Calculations on a RbHgF2Br(110) slab [P2_1/m, no. 11] (11.7 Å slab) with HSE06 (remark: doubtful: it includes the strain energy of another functional's geometry) yield an E_surf of 0.09 J/m². Calculations on a (001)-cut slab of PtCu2 (film thickness ~11 Å) with r²SCAN+SOC yield a WF of 5.24 eV. With optPBE-vdW, we obtain for RuCoRh [Pmm2, no. 25] a net spin moment of 0.38 μ_B/atom. Calculations on a (100)-cut slab of BaNiO2 (thickness ~14 Å, S replacing the outermost O atoms) with PBEsol yield a net spin moment of 0.03 μ_B/atom. Calculations on a zirconium-on-yttrium substitution in YAu4Zn3 [R-3m, no. 166] (1 out of 4) with PBEsol yield a ΔE_sub of 0.99 eV. Calculations on CsFe2Se3 [Cmcm, no. 63] with r2SCAN yield a theoretical E_g of 0.00 eV. Calculations on YPt2Al [R-3m] with optB88-vdW yield a theoretical E_g of 0.00 eV. Calculations on a RuIr2Co(010) slab [Cm, no. 8] (5.4 Å slab) with PBEsol yield a WF of 4.82 eV. Calculations on Ge substituting for Co in V3Co [Pm-3n] (1 in 8) with HSE06 yield a ΔE_sub of -0.73 eV. Calculations on a neutral nickel antisite on the phosphorus site in YbNi4P2 [P4_2/mnm, no. 136] (calculated in a cell of 28 atoms) with HSE06 yield a DOS within ~0.4 eV of E_F of 0.524 states/eV per atom. Calculations on a 2D sheet of CdSn7O8 [Pmm2, no. 25] (1 ML) with r2SCAN (remark: doubtful) yield an E_vac − E_CBM of 3.81 eV. With HSEsol, we obtain for Ba3Ru2BiO9 [P-3m1] a DOS within ~0.4 eV of E_F of 0.443 states/eV per atom. With LDA, we obtain for Ca2RhAgN [P4/mmm] a V/N of 17.9 Å³/atom. With r2SCAN, we obtain for a Cs2CuMnCl6(100) slab [I4/mmm, no. 139] (10.8 Å slab) a net spin moment of 0.40 μ_B/atom. With HSE06, we obtain for a neutral Zn vacancy (next to 12 Zn) in AgZn4 [I4/mmm] (25-atom cell) a DOS within ~0.4 eV of E_F of 0.227 states/eV per atom. Calculations on a Sr2LaTe3(10-10) slab [P-3m1, no. 164] (11.9 Å slab) with HSE06 yield a WF of 3.28 eV. Calculations on a mercury-on-aluminum substitution (next to 8 Al and 4 Ti) in TiMoAl6 [P4/mmm, no. 123] (1 out of 24) with PBEsol yield a ΔE_sub of 0.96 eV. With HSE06, we obtain for S substituting for O in KTaO3 [Pm-3m] (4.17% S) a theoretical largest gap near E_F of 3.077 eV and a theoretical gap between the highest occupied and lowest unoccupied levels of 3.077 eV. Experiment gives undoped KTaO3 (Pm-3m) a band gap of 3.5 eV (powder, diffuse reflectance). Calculations on a potassium-on-rubidium substitution (next to 8 Rb and 6 Sb) in Rb5CuSb2 [R-3m, no. 166] (1 out of 20) with HSE06 yield a theoretical largest gap near E_F of 1.194 eV and a theoretical gap between the highest occupied and lowest unoccupied levels of 1.194 eV. With PBEsol, we obtain for a Ta2SnSe4(100) slab [Imm2, no. 44] (3.4 Å slab) an E_surf of 0.91 J/m². Calculations on ordered GaSe0.375S0.625 [Cm, no. 8] with PET-MAD-S 1.6+D3(BJ) (machine-learned potential) yield an enthalpy of formation of -0.78 eV per atom. Calculations on Co substituting for Pt in MnPt2Sn4 [R-3m] (1 in 8) with r²SCAN+rVV10 yield a DOS within ~0.4 eV of E_F of 0.320 states/eV per atom, a spin polarisation near the Fermi level of 1.69 %, a net spin magnetisation per cell of 15.12 Bohr magnetons and a maximum local spin moment of 3.983 Bohr magnetons. With r²SCAN+rVV10, we obtain for Pd5AgAu2 [Cmmm, no. 65] a theoretical E_g of 0.00 eV. With rVV10, we obtain for a sulfur-on-selenium substitution (site 1 of 4) in HfSn3Se8 [P-1, no. 2] (1 out of 16) a ΔE_sub of -0.54 eV.